Calculations on the (11-20) face of cesium dichloroiodide (CsICl2) (space group R-3m, rhombohedral) (film thickness 9.0 Å) with HSE06@PBE yield a calculated band gap of 3.15 eV.
Calculations on the (11-20) CdPbSeTe surface (space group R3m, rhombohedral) (film thickness 8.7 Å) with HSE06@PBE yield a calculated band gap of 2.25 eV.
Calculations on the (010) ordered TaAs0.5P0.5 surface (space group Imm2, orthorhombic) (film thickness 3.4 Å) with DFT-PBE (remark: doubtful: the gap is so narrow that the bands may be crossed or inverted) yield a calculated band gap of 0.07 eV.
Calculations on the (110) CsCl-type ruthenium aluminide surface (film thickness 10.5 Å) with revPBE yield a calculated band gap of 0.00 eV. Experimentally, bulk RuAl (Pm-3m) has a band gap of 0 eV (metallic, no gap).
Calculations on the (010) SnGe2Te3 surface (space group Cm, monoclinic) (film thickness 4.3 Å) with DFT-HSE06 yield a calculated band gap of 1.06 eV.
Calculations on Bi2S2ICl (space group Pmn2_1, orthorhombic) with GW (G0W0@PBE) yield a calculated band gap of 2.60 eV.
With HSE06@PBE, we obtain for the (110) cubic SbNa3 surface (film thickness 10.7 Å) a calculated band gap of 0.76 eV. Experiment gives bulk SbNa3 (α, P63/mmc) a band gap of 1.1 eV.
Calculations on WTa2S6 (space group Cm, monoclinic) with DFT-PBEsol yield a calculated band gap of 0.00 eV.
With DFT-PBE, we obtain for the (11-20) surface of Na2HCl (space group R-3m) (7.4 Å film) a calculated band gap of 3.32 eV.
Calculations on TaV2Mn3Sn2 (space group Amm2) with DFT-PBEsol yield a calculated band gap of 0.00 eV.
With DFT-PBE, we obtain for the (100) ordered Si0.5Ge0.5O2 surface (space group P-42_1m, tetragonal) (film thickness 8.7 Å) a calculated band gap of 2.77 eV.
Calculations on an atomically thin sheet of rhombohedral tungsten disulfide (2-layer) with HSE06@PBE yield a calculated band gap of 1.90 eV. In experiments on WS2 (R3m), the optical gap is 2.02 eV (film, 1 layer, photoluminescence band centre).
Calculations on yttrium orthoaluminate (YAlO3) (space group R-3c, rhombohedral) with HSE06@PBE yield a calculated band gap of 6.97 eV.
With DFT (LDA), we obtain for ScInO3 (space group R3c) a calculated band gap of 2.82 eV.
With revPBE, we obtain for CaCo2P2 (space group I4/mmm) a calculated band gap of 0.00 eV.
Calculations on a (001) surface slab of ZnMg2 (~10 Å slab cut parallel to {0001} of the hexagonal parent structure, with Cd occupying the outermost Mg sites) with DFT (LDA) yield a calculated band gap of 0.00 eV.
With RPBE, we obtain for the (010) face of scotlandite (lead sulfite) (film thickness 10.6 Å) a calculated band gap of 3.21 eV.
With DFT (LDA), we obtain for an atomically thin sheet of In2NCl (space group Pmn2_1, orthorhombic) (2-layer) a calculated band gap of 0.96 eV.
With DFT-PBE, we obtain for ordered Sc0.8Al0.2N (space group C2/m, monoclinic) a calculated band gap of 0.24 eV.
With DFT-PBEsol, we obtain for a (100) surface slab of ZnPtZr4 (approximately 11 Å in thickness, {001}-oriented in the parent tetragonal frame, titanium in place of the outermost zirconium) a calculated band gap of 0.00 eV.
Calculations on an atomically thin sheet of GeBiSbTe4 (space group R3m, rhombohedral) (thickness 1 layer) with DFT-HSE06 yield a calculated band gap of 0.49 eV. In experiments on bulk GeBiSbTe4 (trigonal, R-3m), the band gap is 0.2 eV.
Calculations on aluminum nitride (AlN) (space group F-43m, cubic) with DFT-r2SCAN yield a calculated band gap of 3.94 eV. Experimentally, AlN (F-43m) has a band gap of 5.34 eV (zinc blende, indirect).
Calculations on Tl3GeF7 (space group P4/mbm, tetragonal) with SCAN yield a calculated band gap of 3.87 eV.
Calculations on Zr2IrAuSn2 (space group R3m) with DFT-PBEsol yield a calculated band gap of 1.16 eV.
Calculations on a (10-10) surface slab of zinc telluride (ZnTe) (about 11 Å thick, with sulfur in place of the outermost tellurium) with DFT-PBEsol yield a calculated band gap of 1.35 eV.
Calculations on the (100) Pb6S5Se surface (space group C2/m, monoclinic) (film thickness 18.9 Å) with DFT-PBE (remark: doubtful: so small a gap may close between the k-points) yield a calculated band gap of 0.06 eV.
Calculations on the (001) face of titanium nitride (TiN) (film thickness 10.4 Å) with LDA (VWN) yield a calculated band gap of 0.00 eV. Measurements on bulk TiN (rock-salt (B1), Fm-3m) find a band gap of 0 eV (a metal, no gap).
Calculations on the (10-10) wurtzite magnesium telluride surface (film thickness 12.0 Å) with HSE06@PBE yield a calculated band gap of 3.19 eV. When bulk MgTe (β, wurtzite, P63mc) is measured, the band gap is 3.49 eV (direct).
With HSEsol, we obtain for the (010) surface of GeSiN2O (space group Cm) (6.0 Å film) a calculated band gap of 3.33 eV.
With rev-vdW-DF2, we obtain for the (11-20) GeSiCSn surface (space group P3m1, trigonal) (film thickness 5.6 Å) a calculated band gap of 0.00 eV.
With DFT-PBEsol, we obtain for the (11-20) Nb2Ta2C3 surface (space group R3m, rhombohedral) (film thickness 6.2 Å) a calculated band gap of 0.00 eV.
Calculations on t-hafnium oxide with PW91 yield a calculated band gap of 4.72 eV. Experiment gives HfO2 (phase not stated) a band gap of 6.0 eV (gate dielectric).